Simulation summary

We ran DFT-HSE06 on Pb2MgSbP in Cmc21 and found that its calculated Eg (direct) is 0.730 eV.

When Sc5SbBi4 in Immm is calculated with DFT-r2SCAN, the enthalpy of formation is -0.91 eV/atom.

We ran DFT-PBEsol on K2PdF3Cl in Amm2 and found that its volume per atom is 19.6 Å³ per atom.

We ran DFT-r2SCAN on D88 Mn5Ge3 (+2.4% equibiaxial strain in (0001), other strain components zero) and found that its net magnetization is 1.88 μB/atom. Experiment gives Mn5Ge3 (P63/mcm) a net moment of 1.62 μB/atom (on a bulk sample).

When orthorhombic BaCu2Se2 (-1.2% isotropic strain within the (001) plane) is calculated with M06-HF, the calculated Eg (direct) is 6.855 eV. Experiment gives unstrained BaCu2Se2 (Pnma) a band gap of 1.63 eV (diffuse reflectance).

We ran DFT-r2SCAN on rock-salt SnTe in Fm-3m (+1.5% uniaxial strain along [111], other dimensions held) and found that its median optical excitation energy is 1.483 eV, its strain energy Es is 1.521 meV/atom and its uniaxial stress σ (positive in tension) is 1.013 GPa.

We ran DFT-r2SCAN on Hf2N2Se in P63/mmc (-0.8% isotropic strain within the (0001) plane) and found that its electron effective mass is 0.42 m_e.

When Ag3CuRu2 in Amm2 is calculated with DFT-r2SCAN, the near-Fermi-level density of states (DOS, window half-width ≈ 0.2 eV) is 0.723 states/eV per atom, the degree of spin polarisation around EF is -34.51 % and the maximum site-projected spin moment is 1.720 μB.

When C4H3F2N in Pbca (P = 1 GPa) is calculated with DFT (LDA), the volume per atom is 8.8 Å³ per atom. In the lab, C4H3F2N (Pbca) at ambient pressure shows a volume of 10.40 Å³/atom (120 K, diffraction).

When cubic inverse perovskite Sr3SiO is calculated with DFT-PBEsol, the volume per atom is 24.8 Å³ per atom. As measured, Sr3SiO (Pnma) has a volume of 25.54 Å³/atom (diffraction).

We ran DFT-HSE06 on CsTlRuBr6 in I-4m2 and found that its net magnetization is 0.22 μB/atom.

When Ca3Fe2O5Cl2 in I4/mmm is calculated with MACE-MPA-0 (machine-learned potential), the volume per atom is 14.8 Å³ per atom.

When ScMnGe in P-62m is calculated with HISS, the volume per atom is 18.3 Å³ per atom.

We ran r2SCAN+SOC on tetragonal PbTiO3 in P4mm (+2.25% shear strain between [110] and [001]) and found that its hole eff. mass (directional harmonic avg.) is 0.544 m_e, its strain energy Es is 1.045 meV/atom and its shearing stress (τ) is 1.124 GPa.

When AuGaSnSe4 in I-4 is calculated with MGGAC, the calculated band gap is 1.46 eV.

We ran DFT-HSE06 on Cs2Rb2KCuBi2 in R-3m and found that its enthalpy of formation is -0.35 eV/atom.